When substitutional phosphorus on the germanium site (site 2 of 3) in Sn2Ge3Si7 in Pm (1 in 6) is calculated with DFT (r2SCAN), the calculated widest DOS gap near the Fermi level EF is 0.316 eV and the calculated occupied-unoccupied gap is 0.000 eV.

We ran DFT-LDA on a neutral oxygen vacancy (next to 3 Mg and 3 Ni) in Mg2NiO3 in P-3m1 (54-atom cell) and found that its calculated widest DOS gap near the Fermi level EF is 0.422 eV and its calculated occupied-unoccupied gap is 0.000 eV.

When substitutional iridium on the mercury site in hexagonal mercury(II) oxide (8.33% Ir) is calculated with hybrid DFT (HSE06), the calculated widest DOS gap near the Fermi level EF is 0.548 eV, the calculated occupied-unoccupied gap is 0.440 eV, the net spin magnetisation per cell is 1 Bohr magnetons and the maximum spin magnetic moment on a single atom is 0.595 Bohr magnetons. When undoped HgO (montroydite, Pnma) is measured, the band gap is 1.9 eV.

When a neutral manganese vacancy in CsMnF4 in P4/n (24-atom cell) is calculated with hybrid DFT (HSE06) (remark: doubtful: the cell, or its vacuum, may be too small for this result), the calculated widest DOS gap near the Fermi level EF is 2.928 eV and the calculated occupied-unoccupied gap is 2.928 eV.

We ran hybrid DFT (HSE06) on a neutral yttrium vacancy in YCd2SbO6 in R3 (40-atom cell) and found that its calculated widest DOS gap near the Fermi level EF is 2.217 eV, its calculated occupied-unoccupied gap is 0.440 eV, its net spin magnetisation per cell is 3 Bohr magnetons and its maximum spin magnetic moment on a single atom is 0.447 Bohr magnetons.

When substitutional mercury on the gallium site (site 2 of 3) in Ag3Ga2AlSe6 in I-4 (1 in 4) is calculated with hybrid DFT (HSE06), the calculated widest DOS gap near the Fermi level EF is 1.432 eV and the calculated occupied-unoccupied gap is 0.000 eV.

We ran DFT (PBEsol) on a neutral native selenium interstitial in W3MoS2Se6 in Cm (24-atom cell) (remark: doubtful: the cells may differ in a second way, such as a distortion that only some of them made, so their differences needn't come from the stated change) and found that its calculated widest DOS gap near the Fermi level EF is 0.537 eV and its calculated occupied-unoccupied gap is 0.537 eV.

When a neutral fluorine vacancy (site 1 of 3) in Sc2InF7 in Cmmm (30-atom cell) is calculated with hybrid DFT (HSE06), the calculated widest DOS gap near the Fermi level EF is 3.244 eV, the calculated occupied-unoccupied gap is 1.135 eV, the net spin magnetisation per cell is 1 Bohr magnetons and the maximum spin magnetic moment on a single atom is 0.127 Bohr magnetons.

We ran hybrid DFT (HSE06) on BeAg2SnS4 in I-42m and found that its calculated widest DOS gap near the Fermi level EF is 1.506 eV and its calculated occupied-unoccupied gap is 1.506 eV.

When neutral boron on the aluminum site in AlBN2 in R3m (64-atom cell) is calculated with DFT (r2SCAN), the calculated widest DOS gap near the Fermi level EF is 3.654 eV and the calculated occupied-unoccupied gap is 3.654 eV.

We ran hybrid DFT (HSE06) on a neutral native sulfur interstitial in Sr3SSe2 in P-3m1 (24-atom cell) and found that its calculated widest DOS gap near the Fermi level EF is 3.155 eV and its calculated occupied-unoccupied gap is 3.155 eV.

We ran hybrid DFT (HSE06) on In7GaP6Sb2 in Cm and found that its calculated widest DOS gap near the Fermi level EF is 0.960 eV and its calculated occupied-unoccupied gap is 0.960 eV.

We ran DSH on substitutional phosphorus on the arsenic site (site 1 of 2) in Al4As3Sb in I-42m (1 in 15) and found that its calculated widest DOS gap near the Fermi level EF is 1.835 eV and its calculated occupied-unoccupied gap is 1.835 eV.

We ran RS-DDH on a neutral nitrogen vacancy (4-fold site) in ScAlN2 in Pmc21 (32-atom cell) and found that its calculated widest DOS gap near the Fermi level EF is 1.309 eV, its calculated occupied-unoccupied gap is 0.594 eV, its net spin magnetisation per cell is 1 Bohr magnetons and its maximum spin magnetic moment on a single atom is 0.114 Bohr magnetons.

We ran hybrid DFT (HSE06) on substitutional germanium on the phosphorus site in CsAgPSe3 in P21/c (1 in 4) and found that its calculated widest DOS gap near the Fermi level EF is 2.428 eV and its calculated occupied-unoccupied gap is 0.000 eV. Experiment gives undoped CsAgPSe3 (P21/c) a band gap of 2.55 eV (powder, 295 K, diffuse reflectance).

We ran DFT (r2SCAN) on substitutional copper on the magnesium site (site 3 of 3) in Mg3Cd2Zn2O7 in Cm (1 in 9) and found that its calculated widest DOS gap near the Fermi level EF is 0.819 eV and its calculated occupied-unoccupied gap is 0.819 eV.